## Heusler Co2MnSn
PBEsol results
heat of formation: -0.08 eV/atom
experiment: formation enthalpy = -62.5 kJ/mol (give or take 0.029, at 298 K, by direct synthesis calorimetry)

## Ag2CdSiTe3Se (P1)
r2SCAN results
bulk modulus K: 44 GPa

## Hf2NiAs (P21/m)
r2SCAN results
shear modulus G: 92 GPa
Young's modulus E: 232 GPa

## ε-Cu3Sn (Pmmn), (121) surface
r2SCAN results
electron work function: 4.61 eV

## NiCo2S4 (C2/m)
r2SCAN results
bulk modulus K: 94 GPa

## B1 CaPo
the RPA on a second structure type (on r²SCAN's orbitals) results
relative energy of the zincblende structure in the random-phase approximation: 297 meV atom⁻¹

## wurtzite CoO
PBEsol+DMFT at 600 K, paramagnetic results
maximum instantaneous local moment along a single axis (DMFT): 2.88 μB
DMFT long-time local moment along one axis in the paramagnetic state, maximum over sites: 2.86 μB
calculated energy gap of the paramagnetic state from dynamical mean-field theory: 2.62 eV

## rutile SnO2 (P4_2/mnm)
HSE06 results
total magnetic moment per atom: 0.00 μB per atom